First-principles data

Q: What does r²SCAN+rVV10 give for the (105) surface of KAgSn3 in I4mm?
A: The γ_surf is 0.61 J m-2.

Q: What does r2SCAN give for a (100) slab of Er₃Ni₆Si₂ in Im3̄m (spin-restricted)?
A: The γ_surf is 1.84 J m-2.

Q: What does r²SCAN, against HSE06's band edges give for Feᵢ in ZrSi₂O₆ in C2/c?
A: The donor depth below E_c is 1.62 eV, the acceptor charge transition level referenced to the VBM is 6.14 eV and the trap depth of the deepest defect level, relative to the nearest band edge is 2.80 eV.

Task: estimate the r2SCAN result for a (110) slab of inverse Heusler Fe₂NiGa.
Answer: γ_surf 1.96 J m-2

Q: What does r2SCAN give for Cs2HgTe in Fm-3m?
A: The crystal density is 5.42 g/cm³, the decomposition energy ΔE_d (compound minus competing phases) is 8 meV per atom and the E_coh is 1.95 eV/atom.

Task: estimate the r2SCAN result for a (112̄1) slab of hexagonal Laves phase FeBe₂.
Answer: γ_surf 3.05 J m-2

Task: estimate the r2SCAN result for MgHf₃N₄ in I4/mmm.
Answer: mean atomic volume 11.3 Å3/atom

Q: What does HSE06 give for CsGaS₂-mC16?
A: The calculated smallest direct gap is 4.44 eV and the calculated band gap with SOC is 4.42 eV.

Q: What does r2SCAN give for Cu₂ZnSiSe₂S₂ in C2?
A: The mean atomic volume is 19.5 Å3/atom.

Task: estimate the r2SCAN result for cubic scandium oxide in Ia3̄.
Answer: enthalpy of formation -3.86 eV/atom
Experiment gives Sc2O3 (Ia-3) a formation enthalpy of -1908.7 kJ/mol (298 K).

Q: What does r²SCAN+rVV10 give for a (110) slab of CdIn₂GeAs₄ in I4̄2m?
A: The γ_surf is 0.70 J m-2.

Task: estimate the PBEsol result for the (01-15) surface of Zr4O in R-3.
Answer: work function φ 3.38 eV

Task: estimate the r²SCAN+rVV10 result for the (001) surface of Sc4Al2O in I4/mmm.
Answer: work function φ 3.50 eV

Task: estimate the r2SCAN result for NpRh₂Cu in P4/mmm.
Answer: enthalpy of formation -0.49 eV/atom

Task: estimate the r2SCAN result for Zr₄Rh₂N in Fd3̄m.
Answer: specific surface energy of the easiest face in its most favourable termination 1.66 J m-2 and WF of the most easily formed facet in its most stable termination 2.96 eV

Q: What does r2SCAN give for a (0001) slab of Sc₅Ru₃ in P6₃/mcm?
A: The γ_surf is 1.36 J m-2.

Q: What does r2SCAN give for a (113̄) slab of Dy₂Ir₂Sn in C2/c?
A: The γ_surf is 1.33 J m-2.

Q: What does r²SCAN+rVV10 give for a (110) slab of orthorhombic iron disilicide?
A: The electron affinity χ from a semilocal functional is 4.10 eV and the ionization potential (semilocal DFT) is 5.07 eV.
Experiment gives FeSi2 (β, Cmce) an ionisation energy of 4.71 eV (n-type film, epitaxial on Si(111), photoelectron threshold).

Task: estimate the r2SCAN result for Rh18Zn10SiB8 in P4/mbm.
Answer: crystal density 9.77 g/cm³, decomposition energy ΔE_d (compound minus competing phases) 11 meV per atom, E_coh 5.01 eV/atom and electronic DOS g(E_F) 0.25 per eV per atom

Q: What does r2SCAN give for ordered Hg₀.₅Cd₀.₅O in C2/m?
A: The mean atomic volume is 16.1 Å3/atom.
As measured, it has a volume of 15.04 Å³/atom (diffraction).

Q: What does r2SCAN give for LuMn₂Si₂ in I4/mmm?
A: The minimum site-exchange energy of two unlike atoms is 2.54 eV.

Q: What does r2SCAN give for niobium diphosphide (NbP₂) in C2/m?
A: The enthalpy of formation is -0.77 eV/atom.

Task: estimate the the study of a defect (r²SCAN+rVV10, against HSE06's band edges) result for interstitial H in In7AlAs8 in F-43m.
Answer: defect formation energy at mid-gap under the most favorable growth conditions 1.64 eV

Task: estimate the HSE06 result for BaSnS2 in P21/c.
Answer: calculated bandgap 2.38 eV
Experimentally, it has a band gap of 2.4 eV (monoclinic).

Q: What does r²SCAN+rVV10 give for tin(IV) carbonate (Sn(CO₃)₂) in Pa3̄?
A: The crystal density is 3.76 g/cm³, the decomposition energy ΔE_d (compound minus competing phases) is 34 meV per atom and the E_coh is 5.54 eV/atom.

Task: estimate the r²SCAN+rVV10 result for In₄SnSe₈ in R3m.
Answer: enthalpy of formation -0.61 eV/atom

Q: What does r2SCAN give for a (112) slab of bismuth oxytelluride (Bi₂O₂Te) in I4/mmm?
A: The r2SCAN molecular adsorption energy of H₂O is -0.50 eV.

Q: What does G₀W₀@r²SCAN give for YTa₃N₆ in P2₁/m (start: r²SCAN)?
A: The min. E_g^dir (G0W0, r2SCAN start) is 1.26 eV and the difference between the direct and fundamental band gaps (G0W0 from r2SCAN) is 0.00 eV.

Task: estimate the HSE06 result for Ag₂HgSiTeSe₃ in Cm.
Answer: N_v*K* for holes (HSE06) 3.1, minimum effective mass of holes over all directions at the HSE06 level 0.31 mₑ, HSE06 hole effective mass along the heaviest direction 2.72 mₑ, smallest HSE06-calculated vertical energy distance from the hole band to the next band near the VB edge 0.26 eV, assured N_v*K* for holes (HSE06) 1.3 and assured DOS mass m_d* for holes from HSE06 0.64 mₑ

Task: estimate the r2SCAN result for ZrFe₂SiC in Cmcm.
Answer: magnetic moment per atom 0.00 Bohr magnetons per atom

Task: estimate the r2SCAN result for V_Bi[0] in La₁₀Bi₈O₂₇ in P1 (μ_Bi at the Bi-rich limit).
Answer: defect formation enthalpy ΔH_f 4.42 eV

Q: What does HSE06 give for Ba16Hf3ZrTi12O48 in I4mm?
A: The calculated bandgap is 3.62 eV.